{"compound": "Au2In", "space_group": "P63/mmc", "method": "PET-OMat-S (machine-learned potential)", "mean atomic volume [Å^3/atom]": 19.8}
{"compound": "GaAl2F9", "space_group": "P4/mmm", "method": "SevenNet-l3i5 (machine-learned potential)", "mean atomic volume [Å^3/atom]": 12.7}
{"compound": "MgSn3O4", "space_group": "Cm", "system": "at 5 GPa", "method": "DFT (PBEsol)", "mean atomic volume [Å^3/atom]": 15.1}
{"compound": "In2GaAlO6", "space_group": "P-6m2", "system": "(0001) in-plane biaxial strain of -2.25%", "method": "MACE-MPA-0 (machine-learned potential)", "mean atomic volume [Å^3/atom]": 11.3}
{"compound": "FeZnTe2", "space_group": "P-4m2", "system": "(001) in-plane biaxial strain of +2.4%", "method": "rev-vdW-DF2", "mean atomic volume [Å^3/atom]": 25.5}
{"compound": "Ti6SeS5", "space_group": "P-6m2", "system": "(0001) in-plane biaxial strain of +0.75%", "method": "DFT (PBEsol)", "mean atomic volume [Å^3/atom]": 14.8}
{"compound": "SiGe5N8", "space_group": "I-4", "system": "(001) in-plane biaxial strain of -2%", "method": "PET-OMAD-S (machine-learned potential)", "mean atomic volume [Å^3/atom]": 10.8}
{"compound": "W2CrO9", "space_group": "P4/mmm", "method": "PET-OMat-S (machine-learned potential)", "mean atomic volume [Å^3/atom]": 14.0}
{"compound": "HgCdSTe", "space_group": "R3m", "method": "SevenNet-0 (machine-learned potential)", "mean atomic volume [Å^3/atom]": 31.4}
{"compound": "Ba3Al2Sn2", "space_group": "Immm", "system": "(001) in-plane biaxial strain of +1.6%", "experiment": "unstrained Ba3Al2Sn2 (Immm): volume = 35.41 Å³/atom (diffraction)", "method": "PET-OMat-S (machine-learned potential)", "mean atomic volume [Å^3/atom]": 37.2}
{"compound": "GdRu2Pb2", "space_group": "I4/mmm", "method": "r2SCAN meta-GGA", "mean atomic volume [Å^3/atom]": 22.7}
{"compound": "CuBr2", "space_group": "P-3m1", "experiment": "CuBr2 (C2/m): volume = 25.58 Å³/atom (293 K, diffraction)", "method": "vdW-DF2", "mean atomic volume [Å^3/atom]": 26.3}
{"compound": "InBi", "space_group": "Fm-3m", "experiment": "InBi (P4/nmm): volume = 29.88 Å³/atom (diffraction)", "method": "DFT (PBEsol)", "mean atomic volume [Å^3/atom]": 29.8}
{"compound": "SiC", "space_group": "P63/mmc", "experiment": "SiC (R3m): volume = 10.33 Å³/atom (diffraction)", "method": "non-SCC DFTB (tight binding)", "mean atomic volume [Å^3/atom]": 11.5}
{"compound": "TaNb3P4", "space_group": "C2", "system": "-0.5% uniaxial strain parallel to [100]", "method": "DFT-LDA", "mean atomic volume [Å^3/atom]": 15.3}
{"compound": "CsKMn2F6", "space_group": "P4/mmm", "method": "PBE+U", "mean atomic volume [Å^3/atom]": 16.2}
{"compound": "In4AlP5", "space_group": "R3m", "system": "+1% uniaxial strain parallel to [0001]", "method": "PET-OMat-S+D3(BJ) (machine-learned potential)", "mean atomic volume [Å^3/atom]": 24.5}
{"compound": "RuNiGe2", "space_group": "P21", "system": "+1.5% biaxial strain in the (010) plane", "method": "SevenNet-0 (machine-learned potential)", "mean atomic volume [Å^3/atom]": 14.0}
{"compound": "Cu3Au-type PtCu3", "method": "MACE-MPA-0 (machine-learned potential)", "mean atomic volume [Å^3/atom]": 13.0}
{"compound": "Pt2NCl", "space_group": "P-4m2", "system": "(001) in-plane biaxial strain of -0.8%", "method": "PET-OMat-S (machine-learned potential)", "mean atomic volume [Å^3/atom]": 15.6}
{"compound": "MgZnTe2", "space_group": "P3m1", "system": "(0001) in-plane biaxial strain of -1.6%", "method": "CHGNet 0.3.0 (machine-learned potential)", "mean atomic volume [Å^3/atom]": 31.4}
{"compound": "Li2ScTaS4", "space_group": "P2/m", "method": "DFT (PBE)", "mean atomic volume [Å^3/atom]": 16.9}
{"compound": "Ca2Br3Cl", "space_group": "Pm", "system": "+2.4% uniaxial strain parallel to [001]", "method": "r2SCAN meta-GGA", "mean atomic volume [Å^3/atom]": 31.9}
{"compound": "TaPbSe2", "space_group": "P-6m2", "system": "pressure: 2 GPa", "experiment": "TaPbSe2 (P-6m2) at ambient pressure: volume = 23.96 Å³/atom (diffraction)", "method": "DFT (PBE)", "mean atomic volume [Å^3/atom]": 24.2}